crystal  symmetry  system  functional  remark  result  measured
rhombohedral Cr$_2$Co$_3$Sn$_2$  #160  -1% biaxial strain in the (0001) plane  DFT (PBEsol)  -  strain perpendicular to the (0001) plane 0.855 %  -
cubic SiC$_2$N$_4$  #224  +1% biaxial strain in the (001) plane  HSE06 hybrid DFT  -  m$_e$* 1.18 m₀  -
rhombohedral LuInSe$_2$  #160  -  PET-OMAD-S (machine-learned potential)  -  frequency of the lowest Γ-point optical mode (negative values denote imaginary frequencies) 49.36 cm-1  -
orthorhombic ordered MgSe$_{0.125}$Te$_{0.875}$  #25  +1.5% uniaxial strain along [010]  CHGNet 0.3.0 (machine-learned potential)  -  strain-induced change in total energy 0.451 meV/atom; axial stress under uniaxial loading (tensile positive) 0.276 GPa  -
rhombohedral Sc$_2$Te$_3$  #167  -  r2SCAN meta-GGA  -  V/N 30.6 A^3/atom  Sc2Te3 (Fddd): volume 29.41 Å³/atom (298 K, diffraction)
Sn3GeSi2  C222  -  DFT-LDA  doubtful: it includes the strain energy of another functional's geometry  ΔE relative to the I-4m2 configuration -0.120 meV/atom  -
cubic MgPt$_2$Ga  #225  -  DFT (PBEsol)  -  mean density of states in a window of roughly ±0.2 eV centred on E$_F$ 0.440 states/eV per atom; Fermi-surface average of v$_F$ 7.788 10⁵ m/s  -
tetragonal AlTaNi$_2$  #123  -  HSE06 hybrid DFT  -  ΔH$_f$ -0.42 eV/atom  -